HSE06 gives Ba2FeWO6 (space group P4mm) a volume per atom of 13.9 Å^3/atom. In experiments on Ba2FeWO6 (I4/mmm), the volume is 13.38 Å³/atom (diffraction).
r²SCAN+rVV10 predicts that YRhSn (space group P-62m) has a volume per atom of 20.7 Å^3/atom.
r2SCAN gives SrMn3O6 (space group C2) a volume per atom of 13.3 Å^3/atom.
r2SCAN predicts that Ac2Ir2In (space group C2/c) has a volume per atom of 25.7 Å^3/atom.